P4Si3 (P-43m, No. 215), on the lattice of Si3As4
functional: WC
calculated E_gap: 0.6 eV

lithium cadmium indium selenide (LiCd2InSe4) (I-42m, No. 121), +3% biaxial strain in the (001) plane
functional: PBE0
calculated E_gap: 2.6 eV

Ga3B2As5 (Imm2)
functional: rSCAN
calculated E_gap: 0.8 eV

tungsten molybdenum sulfide (WMo2S6), isolated sheet, +3% biaxial strain in its plane
functional: GW (G0W0 from r²SCAN)
calculated E_gap: 2.0 eV

C18H12P4 (P-1, No. 2)
functional: optB88-vdW
calculated E_gap: 0.8 eV

C4H4As8 (P21/c), at 12 GPa
functional: DFT-HSE06
remark: doubtful: the k-points may have missed a band edge, or a crossing of bands
calculated E_gap: 0.2 eV

magnesium zinc cadmium selenide (Mg4Zn3CdSe8) (C2, No. 5)
functional: DFT-HSE06
calculated E_gap: 2.8 eV

Co-Cu compound Co4Cu3 (I4/mmm, No. 139)
functional: LDA (VWN)
calculated E_gap: 0.0 eV

C4H6O2Se2 (P-1), on the lattice of C4H6O2S2
functional: HSE06+D3(BJ)
calculated E_gap: 2.7 eV

Ca2O8Si3 (C2/m, No. 12)
functional: DFT-HSE06
calculated E_gap: 6.3 eV

Ru-Ni-Cu compound RuNiCu (Imm2, No. 44), at 5 GPa
functional: DFT-r2SCAN
calculated E_gap: 0.0 eV

KLiMnO2 (C2/m), no spin
functional: DFT-HSE06
calculated E_gap: 0.8 eV

LaNi4Sb2 (R-3m)
functional: HISS
calculated E_gap: 0.0 eV

InGaB2P4 (C2), Amm2 order
functional: TM
calculated E_gap: 0.2 eV

SBN50 (BaSrNb4O12) (P2/m, No. 10), -1.2% biaxial strain in the (100) plane
functional: DFT-HSE06
calculated E_gap: 4.2 eV
experiment: unstrained Sr0.5Ba0.5Nb2O6 (tetragonal tungsten bronze, P4bm): band gap = 3.26 eV (ceramic, spectroscopic ellipsometry)

Hf-Ru-Co compound Hf5Ru4Co (P4/mmm, No. 123)
functional: PBEsol+DMFT
calculated E_gap: 0.0 eV

C4H9N5 (C2/c), -0.5% biaxial strain in the (001) plane
functional: DFT-r2SCAN
calculated E_gap: 5.7 eV

indium scandium nitride (InScN2) (P3m1, No. 156)
functional: AM05
calculated E_gap: 0.8 eV

BePbSTe (R3m, No. 160), at 0.5 GPa
functional: DFT-HSE06
calculated E_gap: 0.0 eV

BrLu3O4 (P4/mmm, No. 123)
functional: DD-PBE0
calculated E_gap: 2.8 eV

C10H10Br6IN2P (C2/m, No. 12)
functional: HSE06+D3
calculated E_gap: 1.8 eV

Ir-Co compound Ir3Co4 (Imm2, No. 44)
functional: DFT-r2SCAN
remark: not the ground state
calculated E_gap: 0.0 eV

BaBiSbO6 (P312), on the lattice of BaBiAsO6
functional: DFT-HSE06
calculated E_gap: 4.0 eV

Fe-Rh compound Fe4Rh (I4/m, No. 87)
functional: r²SCAN-L
calculated E_gap: 0.0 eV